First-principles data

HSE03 run on KNaZn2F6 in Fm-3m, at 6 GPa finished: theoretical VBM–CBM gap = 5.64 eV
r²SCAN run on hexagonal gold indium oxide AuInO₂ in P6₃/mmc (remark: doubtful: it includes the strain energy of another functional's geometry) finished: enthalpy of formation = -1.20 eV atom⁻¹
GGA-PBEsol run on hexagonal yttrium telluride YTe in P-6m2, (0001)-plane biaxial strain: +2.25% finished: theoretical VBM–CBM gap = 0.00 eV; vs experiment: unstrained YTe (Fm-3m): band gap 0 eV (a metal, no gap)
PBE+U run on LiMg6MnO8 in P4/mmm finished: a-axis lattice constant = 4.240 Å, cell length c = 8.496 Å
GGA-PBE run on monoclinic Ag-In-Sn compound AgInSn in Cm, (010)-plane biaxial strain: +2% finished: largest Ag–ligand distance in the first coordination shell = 3.191 Å, strain component in the direction normal to (010) = -2.706 %
GLLB-SC run on monoclinic cadmium mercury sulfide Cd₅HgS₆ in Cm finished: electron effective mass m* = 0.14 m₀
GGA-PBEsol run on 3C-Ag finished: K_0 = 119 GPa; vs experiment: bulk modulus 103.6 GPa (single crystal, from (C11+2C12)/3, ultrasonic)
HSE06@PBE run on Hf2ZrGeSi2N8 in C2, +1% uniaxial strain along [010] finished: theoretical VBM–CBM gap = 3.00 eV
r²SCAN run on orthorhombic TiMnO₂Br₂ in Pmm2 (remark: doubtful: the gap is so narrow that the bands may be inverted) finished: hole effective mass (harmonic mean over directions) = 1.047 m₀
GGA-PBEsol run on monoclinic Ag-Cu-Al compound Ag₃Cu₃Al₂ in Pm finished: DOS near E_F (about ±0.2 eV) = 0.275 states/eV per atom
r²SCAN run on tetragonal GeSi₃ in P-4m2, (100)-plane biaxial strain: +3.6% finished: theoretical VBM–CBM gap = 0.33 eV
revPBE run on matlockite-type SrFCl, (001)-plane biaxial strain: +1.2% finished: theoretical VBM–CBM gap = 6.12 eV
MACE-MPA-0 (machine-learned potential) run on trigonal AlIn₂As₂Sb in P3m1, (0001)-plane biaxial strain: -2.4% (remark: without LO-TO splitting) finished: ω_max(Γ) = 328 1/cm
r²SCAN run on In3Ga2Sb5 in Cm, -1.2% uniaxial strain along [100] finished: largest Ga–ligand distance in the first coordination shell = 2.701 Å
GFN1-xTB (tight binding) run on α-Si₃N₄ in P31c, (0001)-plane biaxial strain: +3% finished: strain energy per atom = 21.91 meV atom⁻¹, mean biaxial stress (tension positive) = 10.11 GPa
r2SCAN+D3(BJ) run on tetragonal gold chloride AuCl in P4₂/ncm finished: G_H = 6.58 GPa, aggregate Young's modulus Y (VRH) = 17.84 GPa, elastic constant C11 = 27.15 GPa, elastic constant C12 = 22.32 GPa, elastic constant C13 = 16.18 GPa
PET-MAD-S 1.6 (machine-learned potential) run on Hg2PbSe2Te in Immm finished: G_H = 19.08 GPa, aggregate Young's modulus Y (VRH) = 50.68 GPa
GGA-PBEsol run on tin molybdenum sulfide SnMoS₄, 2D sheet finished: DOS near E_F (about ±0.2 eV) = 0.403 states/eV per atom
GGA-PBEsol run on hexagonal Pt₃Ta₃Ge₂Si in P-6, cell parameters taken from Ta₃Co₃Ge₂Si finished: mean nearest-neighbour (NN) spacing = 2.401 Å, ⟨d_NN⟩ (Pt site, 12-fold coordination) = 2.685 Å
PBE+D3(BJ) run on WMo3S8 in Pmm2, +1.6% biaxial strain in the (001) plane (remark: doubtful) finished: electron effective mass m* = 0.75 m₀
PET-OMat-S (machine-learned potential) run on CoPt3Cu2 in P3m1, -3% biaxial strain in the (11-20) plane finished: strain energy per atom = 27.26 meV atom⁻¹, mean biaxial stress (tension positive) = -10.59 GPa
PBE0@PBE run on tetragonal ZnLiPS₄ in I-4, (001)-plane biaxial strain: -1.5% finished: theoretical VBM–CBM gap = 4.57 eV; vs experiment: unstrained ZnLiPS4 (I-4): band gap 3.38 eV (powder, optical gap)
PET-MAD-S 1.6 (machine-learned potential) run on 4H-Ge, +3% biaxial strain parallel to (10-10), zero out-of-plane strain finished: strain energy per atom = 18.10 meV atom⁻¹, mean biaxial stress (tension positive) = 3.894 GPa
Stillinger-Weber (force field) run on tetragonal cadmium mercury telluride CdHg₄Te₅ in I-4m2 finished: mean atomic volume = 33.8 Å3/atom
PBE+D3(BJ) run on monoclinic hafnium platinum sulfide HfPtS₄ in C2/m, cell parameters taken from HfZrS₄ finished: mean nearest-neighbour (NN) spacing = 2.455 Å, ⟨d_NN⟩ (Pt site, 6-fold coordination) = 2.434 Å
DFT-LDA run on AgCuAs2S2 in Pmn21, +0.5% biaxial strain in the (001) plane finished: DOS near E_F (about ±0.4 eV) = 0.090 states/eV per atom
GGA-PBE run on rhombohedral lanthanum iron sulfide LaFeS₃ in R3m, at a pressure of 3 GPa finished: DOS near E_F (about ±0.4 eV) = 0.632 states/eV per atom, largest local magnetic moment (spin contribution) = 2.326 μ_B
GGA-PBE run on ZrTiSi2 in Pmn21, +3% uniaxial strain along [100] finished: largest Ti–ligand distance in the first coordination shell = 2.759 Å, mean transverse strain ε_trans = -0.825 %
r²SCAN run on Mn3AgN in P-4m2 finished: DOS near E_F (about ±0.4 eV) = 0.505 states/eV per atom, largest local magnetic moment (spin contribution) = 3.068 μ_B; vs experiment: Mn3AgN (Pm-3m): ordered moment 3.1 μB (powder, for Mn, 4.2 K, neutron diffraction)
r2SCAN+D3(BJ) run on triclinic Se₅S in P1 finished: b-axis lattice constant = 6.503 Å, cell length c = 6.563 Å, density ρ = 4.417 g/cm^3, mean nearest-neighbour (NN) spacing = 2.303 Å, min. S–1NN distance = 2.229 Å, largest S–ligand distance in the first coordination shell = 2.234 Å
MACE-MPA-0 (machine-learned potential) run on cubic Ba-Hf-Al compound BaHfAl₄ in F-43m, (111)-plane biaxial strain: -1% finished: strain energy per atom = 1.755 meV atom⁻¹, mean biaxial stress (tension positive) = -1.363 GPa
rev-vdW-DF2 run on hexagonal GeSnSeTe in P-6m2 finished: DOS near E_F (about ±0.2 eV) = 0.072 states/eV per atom